## Ti2Si3O10 (space group Fdd2)
DFT-r2SCAN results
volume: 12.1 Å^3/atom

## B₃AsS₂ (space group R3m)
DFT-r2SCAN results
volume: 14.2 Å^3/atom

## MnRbCl₄ (space group Pm)
DFT-PBE results
volume: 29.0 Å^3/atom

## Al₂SrSe₄ (space group I4̄)
DFT-PBE results
volume: 28.4 Å^3/atom

## NiYGe₂ (space group Immm)
DFT-r2SCAN results
volume: 17.5 Å^3/atom

## MnGeO3 (space group Fddd)
r2SCAN+U results
volume: 10.9 Å^3/atom
expt.: MnGeO3 (Pbca): volume 12.07 Å³/atom (diffraction)

## lithium tetraselenophosphate (Li₃PSe₄) (space group Pmn2₁)
DFT-PBE results
volume: 23.6 Å^3/atom

## UB (space group Cmcm)
DFT-r2SCAN results
volume: 13.9 Å^3/atom

## Sn₄Ti₆Gd (space group R3̄m)
DFT-r2SCAN results
volume: 20.3 Å^3/atom

## Au₂K₃ (space group P3̄m1)
DFT-PBE results
volume: 39.1 Å^3/atom

## In₂FeMnO₆ (space group P1)
r2SCAN+U results
volume: 11.4 Å^3/atom

## InMnY (space group P6̄2m)
DFT-r2SCAN results
volume: 23.6 Å^3/atom

## α-tungsten(VI) oxide (space group P4/nmm)
DFT-r2SCAN results
volume: 14.0 Å^3/atom
expt.: volume 13.83 Å³/atom (diffraction)

## CrCsO₂ (space group Pna2₁)
r2SCAN+U+rVV10 results
volume: 18.2 Å^3/atom

## EuBa₃Br₄F₄ (space group P4mm)
DFT-r2SCAN results
volume: 24.5 Å^3/atom

## CdI2-type magnesium bromide
r2SCAN+rVV10 results
volume: 26.4 Å^3/atom